DFT results

SiC (P3m1) (-1.5% uniaxial strain along [11-20]) was studied in Vashishta (force field), where its average volume per atom equals 10.2 Å3/atom. When unstrained SiC (R3m) is measured, the volume is 10.33 Å³/atom (diffraction). Re2CoSn3 (Cmmm) was studied in DFT-PBEsol, where its average volume per atom equals 18.9 Å3/atom. Within DFT-PBEsol, cubic PdZnSc2 (Fm-3m, #225) is found to have an average volume per atom of 17.7 Å3/atom. Within DFT-r2SCAN, rhombohedral Si2GeSn (R3m, #160) is found to have an average volume per atom of 24.1 Å3/atom. Within DFT-HSE06, orthorhombic TiCs2Se3 (Cmcm, #63) is found to have an average volume per atom of 35.6 Å3/atom. triclinic Sn3Ga3Au2CuZr3 (P-1, #2) (-2% isotropic strain within the (010) plane) was studied in HISS, where its average volume per atom equals 18.3 Å3/atom. gamma′-AlNi3 was studied in AM05, where its average volume per atom equals 10.9 Å3/atom. Within vdW-DF2, monoclinic Ra2Rb2SO2 (C2/m, #12) is found to have an average volume per atom of 34.5 Å3/atom. Within rSCAN, cubic NiGe2 (Fm-3m, #225) is found to have an average volume per atom of 15.2 Å3/atom. monoclinic Pd5Ge (C2/m, #12) was studied in BEEF-vdW, where its average volume per atom equals 15.7 Å3/atom. Within TM, Sn2PbSi (R3m) (remark: doubtful: the cell isn't fully relaxed) is found to have an average volume per atom of 31.9 Å3/atom. tetragonal Al2PAs (P-4m2, #115) was studied in DFT-r2SCAN, where its average volume per atom equals 21.6 Å3/atom. tetragonal AlIr2HfY (I-4m2, #119) was studied in MACE-MPA-0 (machine-learned potential), where its average volume per atom equals 19.8 Å3/atom. rhombohedral Cd2Pb3S2Se3 (R3m, #160) was studied in DFT (LDA), where its average volume per atom equals 23.9 Å3/atom. tetragonal AlRh5 (P4/mmm, #123) was studied in MS1, where its average volume per atom equals 13.5 Å3/atom. VPd (Pmma) (+1.5% uniaxial strain along [100]) was studied in DFT-PBEsol, where its average volume per atom equals 13.7 Å3/atom. TiNb2TaC4 (Pmm2) was studied in PET-OMat-S (machine-learned potential), where its average volume per atom equals 11.1 Å3/atom. orthorhombic Pt8Zr3Hf (Immm, #71) was studied in PET-OMAD-S (machine-learned potential), where its average volume per atom equals 17.0 Å3/atom. Within MEAM (force field), rock-salt AlN (-0.5% isotropic strain within the (001) plane) is found to have an average volume per atom of 8.5 Å3/atom. Measurements on unstrained AlN (P63mc) find a volume of 10.43 Å³/atom (diffraction). tetragonal GaPt6Hf (P4/mmm, #123) was studied in DFT-r2SCAN, where its average volume per atom equals 15.5 Å3/atom. orthorhombic Ga5InNPAs4 (Pmm2, #25) was studied in SG4, where its average volume per atom equals 20.7 Å3/atom. Within DFT-HSE06, rhombohedral CuCs5SbAs (R3m, #160) is found to have an average volume per atom of 42.5 Å3/atom. Within DFT (LDA), orthorhombic Sr3SiCl2 (Immm, #71) is found to have an average volume per atom of 28.4 Å3/atom. Within SevenNet-l3i5 (machine-learned potential), orthorhombic Zn3S2Se (Cmc21, #36) is found to have an average volume per atom of 21.4 Å3/atom.